DFT results

tetragonal dysprosium oxychloride / G0W0 with the Bethe-Salpeter equation (from r²SCAN) (remark: 4f levels left out) / calculated optical bandgap at the G0W0/BSE level 6.90 eV / energy of the lowest-lying direct excitonic state at the G₀W₀+BSE level 6.94 eV / calculated exciton binding energy included in the optical gap 0.33 eV; vs lab value: optical gap = 5.72 eV (tetragonal PbFCl-type, powder, diffuse reflectance spectroscopy)
Sr3(AsO4)2 in R-3m / G0W0 with the Bethe-Salpeter equation (from r²SCAN) / calculated optical bandgap at the G0W0/BSE level 6.59 eV / energy of the lowest-lying direct excitonic state at the G₀W₀+BSE level 6.64 eV / calculated exciton binding energy included in the optical gap 0.73 eV
indium oxychloride in Pmmn, No. 59 / G0W0 with the Bethe-Salpeter equation (from r²SCAN) (remark: estimated for the indirect exciton, with the direct one at 4.20 eV) / calculated optical bandgap at the G0W0/BSE level 3.93 eV
lead selenate in C2/c, No. 15 / G0W0 with the Bethe-Salpeter equation (from r²SCAN) (remark: estimated for the indirect exciton, with the direct one at 5.01 eV) / calculated optical bandgap at the G0W0/BSE level 4.86 eV; vs lab value: PbSeO4 (P21/c): band gap = 4.3 eV (powder, diffuse reflectance)
MgZnO2 in P4/mmm / G0W0 with the Bethe-Salpeter equation (from r²SCAN) (remark: estimated for the indirect exciton, with the direct one at 5.25 eV) / calculated optical bandgap at the G0W0/BSE level 3.94 eV; vs lab value: Mg0.5Zn0.5O (alloy): band gap = 4.5 eV (film, metastable solid solution)
brannerite-type magnesium metavanadate / G0W0 with the Bethe-Salpeter equation (from r²SCAN) / calculated optical bandgap at the G0W0/BSE level 3.49 eV / energy of the lowest-lying direct excitonic state at the G₀W₀+BSE level 3.51 eV / calculated exciton binding energy included in the optical gap 1.04 eV
potassium cuprate(III) in Cmcm, No. 63 / G0W0 with the Bethe-Salpeter equation (from r²SCAN) (remark: estimated for the indirect exciton, with the direct one at 1.57 eV) / calculated optical bandgap at the G0W0/BSE level 1.17 eV
Ba3In8Al6Si6O35F2 in C2, No. 5 / G0W0 with the Bethe-Salpeter equation (from r²SCAN) / calculated optical bandgap at the G0W0/BSE level 3.83 eV / energy of the lowest-lying direct excitonic state at the G₀W₀+BSE level 3.83 eV / calculated exciton binding energy included in the optical gap 0.47 eV
CrSn2O4(PO4)2 in P-1 / G0W0 with the Bethe-Salpeter equation (from r²SCAN) / calculated optical bandgap at the G0W0/BSE level 2.98 eV / energy of the lowest-lying direct excitonic state at the G₀W₀+BSE level 2.99 eV / calculated exciton binding energy included in the optical gap 2.08 eV
AlSi2B4O5N4(OH) in P-1, No. 2 / G0W0 with the Bethe-Salpeter equation (from r²SCAN) (remark: estimated for the indirect exciton, with the direct one at 5.79 eV) / calculated optical bandgap at the G0W0/BSE level 5.03 eV
ordered Mg0.75Zn0.25O in Pm-3m, No. 221 / G0W0 with the Bethe-Salpeter equation (from r²SCAN) (remark: estimated for the indirect exciton, with the direct one at 6.06 eV) / calculated optical bandgap at the G0W0/BSE level 4.79 eV
LiTmHfSe4 in P4122, No. 91 / G0W0 with the Wannier-Mott model (from r²SCAN) (remark: with the binding by the Wannier-Mott model; 4f levels left out) / calculated optical bandgap at the G0W0/BSE level 2.49 eV / energy of the lowest-lying direct excitonic state at the G₀W₀+BSE level 2.49 eV
H8Si12C4O23F2 in P1 / G0W0 with the Bethe-Salpeter equation (from r²SCAN) / calculated optical bandgap at the G0W0/BSE level 7.45 eV / energy of the lowest-lying direct excitonic state at the G₀W₀+BSE level 7.49 eV / calculated exciton binding energy included in the optical gap 0.66 eV
Ca4Ta2O9 in P-3c1, No. 165 / G0W0 with the Bethe-Salpeter equation (from r²SCAN) / calculated optical bandgap at the G0W0/BSE level 5.70 eV / energy of the lowest-lying direct excitonic state at the G₀W₀+BSE level 5.70 eV / calculated exciton binding energy included in the optical gap 1.34 eV
BiRhO3 in Cmcm, No. 63 / G0W0 with the Wannier-Mott model (from r²SCAN) (remark: estimated for the indirect exciton, with the direct one at 1.83 eV, and with the binding by the Wannier-Mott model) / calculated optical bandgap at the G0W0/BSE level 1.49 eV; vs lab value: BiRhO3 (Pnma): band gap = 1.3 eV (powder, diffuse reflectance)
Li3NdAs2 in P-3m1 / G0W0 with the Wannier-Mott model (from r²SCAN) (remark: estimated for the indirect exciton, with the direct one at 1.65 eV, and with the binding by the Wannier-Mott model; 4f levels left out) / calculated optical bandgap at the G0W0/BSE level 0.87 eV
orthorhombic calcium hafnate / G0W0 with the Bethe-Salpeter equation (from r²SCAN) / calculated optical bandgap at the G0W0/BSE level 6.35 eV / energy of the lowest-lying direct excitonic state at the G₀W₀+BSE level 6.35 eV / calculated exciton binding energy included in the optical gap 0.53 eV